First-principles data

[GW (G₀W₀@r²SCAN)] Ba2ZnN2 [I4/mmm]: calculated direct band gap = 1.52 eV, quasiparticle residue at the top of the valence band = 0.71, quasi-particle pole strength at the conduction band bottom = 0.78, calculated band gap with SOC = 1.36 eV, calculated lowest direct energy gap with spin–orbit effects = 1.51 eV
[r2SCAN] Co2ZnSi [P4/mmm]: formation energy = -0.27 eV per atom
[r2SCAN] BaAgGa [P2_13]: closest Ag–Ga contact distance = 2.54 Å, closest Ba–Ag contact distance = 3.39 Å
[r2SCAN] CaMg2 [Fd-3m]: volume = 28.3 Å³/atom [measured: CaMg2 (P63/mmc): volume = 28.62 Å³/atom (diffraction)]